Crystal  Symmetry  Case  Functional  Remark  Result  measured
Mg4P2O  I4/mmm  -  r2SCANh  -  mean atomic volume 15.4 A^3/atom  -
Al4PtNi  Cmmm  -  DFT-PBEsol  without LO-TO splitting  highest optical phonon frequency at Γ 334 cm^-1  -
Y6Ge3Se2S  C2/m  -  DFT (r2SCAN)  -  mean atomic volume 24.6 A^3/atom  -
wolframite-type GaTaO4  -  -  evGW@r2SCAN  -  calculated direct band gap 6.206 eV  -
GeH4  C2/c  at a pressure of 8 GPa  rVV10  -  mean atomic volume 8.5 A^3/atom  -
CdZn4Se4Te  Imm2  at a pressure of 1.5 GPa  DFT-PBEsol  -  lowest zone-centre optic mode frequency (negative when imaginary) 32.19 cm^-1  -
HgZn3SeTe3  Amm2  -  DFT-PBEsol  without LO-TO splitting  highest optical phonon frequency at Γ 183 cm^-1  -
ordered Cd0.25Zn0.75O  P-4m2  -  evGW0@PBEsol  -  calculated energy band gap 1.48 eV  Cd0.25Zn0.75O (alloy, P63mc): band gap 2.46 eV (film, near-band-edge luminescence)
ZnSiO3 ilmenite  -  -  DFT-PBEsol  -  mean atomic volume 9.0 A^3/atom  ZnSiO3 (C2/c): volume 11.05 Å³/atom (diffraction)
FeGa2O4  P-3m1  -  vdW-DF2  doubtful: it includes the strain energy of another functional's geometry  ΔEf -1.70 eV per atom  -
Ta3WCo2  Fmm2  biaxially strained by -0.75% in the (001) plane  DFT (r2SCAN)  -  lowest zone-centre optic mode frequency (negative when imaginary) 91.49 cm^-1  -
GaAl2P2Sb  I-4m2  -  SCAN  -  conduction-band effective mass 0.37 m0  -
HgSnSe  Cmme  biaxially strained by -1% in the (001) plane  rVV10  -  mean atomic volume 28.1 A^3/atom  -
Ir5Ru3  P4/mmm  -  DFT (LDA)  doubtful  average DOS within approximately ±0.2 eV of the Fermi level 0.903 states/eV per atom  -
Sc2NiAl  P4/mmm  -  hybrid DFT (HSE06)  without LO-TO splitting  highest optical phonon frequency at Γ 284 cm^-1  -
AgCuHgSnS4  I-4  -  vdW-DF2  -  mean atomic volume 25.9 A^3/atom  -
Sr2IrH5  I4mm  -  PET-OMAD-S (machine-learned potential)  -  mean atomic volume 13.4 A^3/atom  -
CuNiGe3O8  Cm  (100) biaxial strain, ε∥ = -2.25%, ε⊥ = 0  HISS  -  net magnetic moment μ 0.23 Bohr magnetons per atom  -
CaAg5Si  P4/mmm  -  HSE12s  -  calculated energy band gap 0.00 eV  -
GeBi2Se4  R-3m  at a pressure of 1.5 GPa  DSH  -  calculated energy band gap 0.65 eV  -
AlB2N2P  I-4m2  +1.5% uniaxial strain along [001]  PET-OMAD-S (machine-learned potential)  -  mean atomic volume 9.4 A^3/atom  -
LaPd2Al3  P6/mmm  -  PET-OMAD-S (machine-learned potential)  -  mean atomic volume 18.2 A^3/atom  volume 18.51 Å³/atom (diffraction)
FePtNi10  C2/m  uniaxially strained by -0.8% along [010]  DFT (r2SCAN)  -  maximum first-shell bond length around platinum 2.545 Å; average strain perpendicular to the loading direction 0.304 %  -
Ni5Sb  Cmmm  -  optB88-vdW  -  calculated energy band gap 0.00 eV  -